{"compound": "tantalum diselenide (TaSe₂)", "space_group": "P6₃/mmc, No. 194", "system": "at a pressure of 1 GPa", "method": "PBE+D3(BJ)", "volume [Å^3/atom]": 21.0, "experimental value": "TaSe2 (P63/mmc) at ambient pressure: volume = 21.58 Å³/atom (diffraction)"}
{"compound": "ordered Sc₀.₅In₀.₅N", "space_group": "P4/mmm, No. 123", "system": "ε_[110] = +0.5%, uniaxial", "method": "DFT-LDA", "volume [Å^3/atom]": 11.7}
{"compound": "ordered AlSe₀.₅S₀.₅", "space_group": "P3m1, No. 156", "system": "(0001)-plane biaxial strain: +0.8%", "method": "PBE+D3(BJ)", "perpendicular strain ε_⊥ along the (0001) normal [%]": -0.447}
{"compound": "SnZr₂Pb₃O₉", "space_group": "P4mm, No. 99", "method": "DFT (PBE)", "remark": "doubtful: it includes the strain energy of another functional's geometry", "formation energy [eV per atom]": -2.05}